As measured, unstrained Nd2O2Se (P-3m1) has a volume of 19.12 Å³/atom (diffraction). With PBE, we obtain for Nd₂O₂Se (space group P-3m1) (under biaxial strain of -2% in the (0001) plane) a volume of 18.9 Å³/atom.